Calculated properties

We ran r2SCANh on KCuTh(CN2)3 (P63) and found that its calculated minimum direct band gap is 3.49 eV, its calculated Eg (with SOC) is 3.38 eV, its D_calc is 3.87 g cm⁻³ and its formation energy ΔEcp relative to the most competing phases is 9 meV atom⁻¹.

We ran r2SCAN+rVV10 on triclinic BaSrBiS4 (P-1, No. 2) and found that its calculated minimum direct band gap is 0.99 eV.

As measured, BiGaTeO6 (P312) has a band gap of 3.49 eV (298 K, UV-vis diffuse reflectance). When trigonal BiGaTeO6 (P312, No. 149) is calculated with HSE, the calculated minimum direct band gap is 3.75 eV.

We ran r2SCAN+rVV10 on hexagonal actinium(III) fluoride (P63/m, No. 176) and found that its calculated minimum direct band gap is 7.89 eV.

When monoclinic SrTa2V2O11 (Cm, No. 8) is calculated with HSE, the calculated minimum direct band gap is 4.22 eV.

We ran r²SCAN on trigonal Mg2MnPBr3 (P3m1, No. 156) and found that its calculated minimum direct band gap is 1.10 eV.

We ran HSE on rhombohedral Sc2BPS6 (R3, No. 146) and found that its calculated minimum direct band gap is 2.55 eV.

We ran HSE on rhombohedral AgBiTeSe (R3m, No. 160) and found that its calculated minimum direct band gap is 1.52 eV, its D_calc is 8.00 g cm⁻³ and its formation energy ΔEcp relative to the most competing phases is 33 meV atom⁻¹.

When tetragonal KAtF4 (I4/mcm, No. 140) is calculated with PBE0, the calculated minimum direct band gap is 4.89 eV, the D_calc is 4.41 g cm⁻³ and the formation energy ΔEcp relative to the most competing phases is 27 meV atom⁻¹.

We ran HSE on trigonal Sr3CdTa8O24 (P-31m, No. 162) and found that its calculated minimum direct band gap is 5.58 eV, its calculated Eg (with SOC) is 5.55 eV, its D_calc is 7.22 g cm⁻³ and its formation energy ΔEcp relative to the most competing phases is 19 meV atom⁻¹.

Experiment gives CaIn2S4 (Fd-3m) a band gap of 1.98 eV. Experiment gives CaIn2S4 (spinel, Fd-3m) a density of 4.1 g/cm³. We ran HSE on trigonal calcium indium sulfide (P-3m1, No. 164) and found that its calculated minimum direct band gap is 1.59 eV, its D_calc is 3.51 g cm⁻³ and its formation energy ΔEcp relative to the most competing phases is 15 meV atom⁻¹.

When cubic BaPtTe (P213, No. 198) is calculated with HSE, the calculated minimum direct band gap is 0.85 eV.

When monoclinic YBiWO6 (C2/m, No. 12) is calculated with HSE, the calculated minimum direct band gap is 3.02 eV and the D_calc is 7.93 g cm⁻³.

We ran HSE on trigonal Ni2PdO6 (P-31m, No. 162) and found that its calculated minimum direct band gap is 2.63 eV.

When Li5CuS3 (Pm) is calculated with HSE, the calculated minimum direct band gap is 3.19 eV.

We ran r2SCAN+rVV10 on hexagonal Ca(SeH)Br (P63mc, No. 186) and found that its calculated minimum direct band gap is 3.80 eV.